First-principles data

Mg$_2$ZnTe$_3$ in Cc, #9 by HSE -> theoretical E$_g$ 2.85 eV
breithauptite (NiSb) in P63/mmc, reaction: emptying_Sb by the RPA on a reaction (on r2SCAN's orbitals) -> mean energy to give off all its Sb as a solid by the RPA 0.58 eV per Sb atom
InSbS3 in Pnma by G0W0@r2SCAN (with r2SCAN's spin-orbit coupling added) -> theoretical offset of the smallest direct gap above the band gap in G0W0 with SOC 0.18 eV
LaAl$_2$Ge$_2$ in P$\bar{3}$m1, #164, (10$\bar{1}$1) face by RPBE -> energy of hydrogen adsorption with the revised Perdew–Burke–Ernzerhof (RPBE) functional -0.30 eV, energy of chlorine adsorption with the revised Perdew–Burke–Ernzerhof (RPBE) functional -1.75 eV, ΔE_H* − ΔE_Cl* (RPBE) 1.44 eV
SrIr$_2$Ge$_2$ in I4/mmm, #139, (001) face by RPA, on RPBE's structures -> hydrogen adsorption energy in the random phase approximation -0.03 eV
RhGe in Pnma, (011) surface by r²SCAN -> specific surface energy 1.34 J/m2
CsNa2AuS2 in Pnnm, La on Na's site by the study of a defect in HSE06 (with r2SCAN+rVV10's lattice and size correction) -> donor level below the CBM (HSE06) 1.07 eV, HSE06 acceptor ionisation energy of the defect, measured from the top of the valence band 3.04 eV, HSE06-calculated depth ΔE of the deepest defect level from the closer of E$_c$ and E$_v$ 1.31 eV
MgHg$_4$Te$_5$ in I$\bar{4}$, #82, (100) face by HSE06, as a correction to r2SCAN+rVV10 -> HSE06 ionization potential of the most stable surface 5.14 eV, EA (HSE06) 4.38 eV
K$_2$SrSnTe$_4$ in I$\bar{4}$2m, #121 by r2SCAN+rVV10 -> average volume per atom 35.9 Å^3/atom
SrNb$_2$O$_6$ (strontium metaniobate) in Pnma, #62, (010) face by r²SCAN -> specific surface energy 0.87 J/m2
alpha-tantalum metal, dilute solid solution of calcium by r²SCAN -> E$_{sol}$(Ca_Ta) 3.31 eV, enthalpy of solution of Ca substituting for Ta at the solubility limit 3.31 eV, volume change per Ca atom substituting for Ta 8.5 Å^3
HfTiO$_4$ (hafnium titanate) in P2$_1$2$_1$2, #18 by HSE -> high-frequency relative permittivity 5.00, minimum optical phonon frequency at q = 0 89 cm⁻¹, highest Γ-point phonon frequency including LO–TO splitting 812 cm⁻¹
SnNb$_2$O$_6$ (tin niobate) in C2/c, #15, (100) face, against: water by HSE06, as a correction to r2SCAN+rVV10 -> ionisation potential at the HSE06 level 5.47 eV, EA (HSE06) 3.02 eV
RbLiSnO$_2$ in C2/m, #12 by HSE -> theoretical lowest direct bandgap 2.41 eV, theoretical E$_g$ (with SOC) 2.39 eV
Y3Cu11 in Immm by r2SCAN+rVV10 -> net spin moment 0.00 μ_B/atom
Y$_4$HgS$_2$ in Cmcm, #63 by r²SCAN -> average volume per atom 24.8 Å^3/atom
Pb$_7$MnGa$_{16}$Te$_{16}$Se$_{16}$ in C2, #5 by HSEsol -> theoretical E$_g$ 1.87 eV
AgGaP2S6 in C2 by HSE -> theoretical lowest direct bandgap 2.37 eV
Sm3TaO7 in C2221 by DD-r2SCANH (remark: 4f levels left out) -> theoretical E$_g$ 6.05 eV
Sn$_7$TaW$_8$O$_{32}$ in P1, #1 by r²SCAN -> formation energy from the elements -2.04 eV per atom
NiZr$_2$N$_2$ in I4/mmm, #139 by r²SCAN -> shear modulus 139 GPa, elastic modulus (E) 349 GPa
Ac$_4$InTe$_3$ in Cmmm, #65 by r²SCAN -> shear modulus 23 GPa, elastic modulus (E) 58 GPa
NaCu$_7$Ga$_8$O$_{16}$ in C2/m, #12 by r2SCANh -> formation energy from the elements -1.58 eV per atom
Sc$_3$MgN in Pm$\bar{3}$m, #221 by r²SCAN -> net spin moment 0.00 μ_B/atom
germanium(IV) sulfide-II by r2SCAN+rVV10 -> shallow-acceptor binding energy (hydrogenic effective-mass model) 165.8 meV, a$_B$* of a hydrogen-like acceptor 5.3 angstrom, ionisation energy of a hydrogen-like donor 259.4 meV, hydrogenic donor radius 3.5 angstrom, static relative permittivity ε$_r$ screening a point charge 8.3
Cd2SiTe4 in I-4 by r²SCAN -> net spin moment 0.00 μ_B/atom
Cs$_7$Fe$_4$F$_{15}$ in P2$_1$/c, #14 by r2SCAN+U -> average volume per atom 19.8 Å^3/atom; vs measured: volume 19.86 Å³/atom (diffraction)
Fe$_{13}$O$_{15}$ in P$\bar{1}$, #2 by r2SCAN+U -> average volume per atom 10.6 Å^3/atom
LaTiO$_2$N (lanthanum titanium oxynitride) in I2$_1$2$_1$2$_1$, #24 by r²SCAN -> density 6.29 g/cm3, signed distance to the hull of all other phases (positive above) -4 meV/atom, cohesion energy 6.81 eV per atom
TiNbCu$_2$ in P4/nmm, #129 by r²SCAN -> average volume per atom 14.6 Å^3/atom
Na$_4$Mn$_2$Si$_3$O$_{10}$ in C2/c, #15 by r2SCAN+U -> theoretical lowest direct bandgap 2.50 eV
Sr$_2$Ta$_5$O$_9$ in P4/mmm, #123 by r2SCAN+rVV10 -> elongation of the crystal's equilibrium form 1, flatness of the equilibrium crystal shape 1.13, area fraction of the dominant facet family in the Wulff shape 30 %, weighted surface energy of the Wulff shape 1.721 J/m2, 5 nm particle formation energy -2.685 eV per atom, sphericity of the Wulff shape 0.91